Computed values

Calculations on Hf₂TaIrO₈ (Cmm2) with r2SCAN+rVV10 yield a formation energy per atom of -2.92 eV per atom. With r2SCAN+D3(BJ), we obtain for In₃Ga₅As₈ (P3m1) a cell volume per atom of 24.5 Å³/atom. Calculations on SiO₂ (P6₃22) with DFT-r2SCAN (remark: without LO-TO splitting) yield a top zone-centre optical mode of 1269 cm-1. In experiments on SiO2 (rutile (stishovite), P42/mnm), the highest zone-centre phonon is 967 cm⁻¹ (Raman scattering). Calculations on In₂PSb (Cm) with HISS yield a calculated Eg^dir of 0.890 eV and an orientationally averaged effective hole mass (harmonic average) of 0.132 m₀.